{"compound": "TeO3", "space_group": "R-3c", "system": "+1% uniaxial strain along [0001]", "method": "HSE06", "calculated bandgap [eV]": 2.8, "experiment": "unstrained TeO3 (VF3-type rhombohedral (phase I, beta-TeO3), R-3c): band gap 3.25 eV (powder)"}